Computed values

AuRbC₂N₂ (space group No. 148) (-1.6% equibiaxial strain in (0001)) was studied in PBE, where its V/N equals 26.7 Å3/atom. In experiments on unstrained AuRbC2N2 (C2/c), the volume is 22.07 Å³/atom (diffraction).
In (space group P63/mmc) was studied in PET-OMat-S (machine-learned potential), where its V/N equals 27.6 Å3/atom. In experiments on In (I4/mmm), the volume is 26.02 Å³/atom (diffraction).
Within PBE+U, Zn₉Co₃Gd₂ (space group No. 63) is found to have a V/N of 16.0 Å3/atom.
ZrSrO₃ (space group No. 63) (-0.75% equibiaxial strain in (001)) was studied in PBEsol, where its V/N equals 13.6 Å3/atom. When unstrained ZrSrO3 (Pnma) is measured, the volume is 13.79 Å³/atom (diffraction).
Within PET-OMat-S (machine-learned potential), Zr₂CSi (space group No. 59) is found to have a V/N of 16.2 Å3/atom.
RhTi₂ (space group No. 140) was studied in PET-MAD-S 1.6 (machine-learned potential), where its V/N equals 16.2 Å3/atom.
HfTaNb2N4 (space group P2/m) (at 5 GPa) was studied in PBEsol, where its V/N equals 10.6 Å3/atom.
CuPO2H2 (space group C2/m) was studied in PBE+D4, where its V/N equals 11.5 Å3/atom.
Within PBEsol, Ti4AlSiC2 (space group Pm) (at 15 GPa) is found to have a V/N of 12.1 Å3/atom.
IrBi2 (space group P21/c) was studied in PBE, where its V/N equals 26.1 Å3/atom.
RuCoNiSi6 (space group P3m1) (+1% biaxial strain in the (10-10) plane) was studied in PBEsol, where its V/N equals 13.5 Å3/atom.
Within PBE+D3(BJ), Zn6O4SeS (space group P-3m1) is found to have a V/N of 12.3 Å3/atom.
Within r2SCAN, PbSn₂SiO₈ (space group No. 3) is found to have a V/N of 11.1 Å3/atom.
NbTaN (space group No. 129) (-1.6% axial strain in the [110] direction) was studied in SevenNet-0 (machine-learned potential) (remark: doubtful: it relaxed to a cell whose proportions differ from the given one's by over 8%), where its V/N equals 13.5 Å3/atom.
AlB5P6 (space group P-62m) (at 2 GPa) was studied in PBE+D3(BJ), where its V/N equals 15.4 Å3/atom.
Within r²SCAN+D3(BJ), SI (space group Aea2) is found to have a V/N of 33.1 Å3/atom.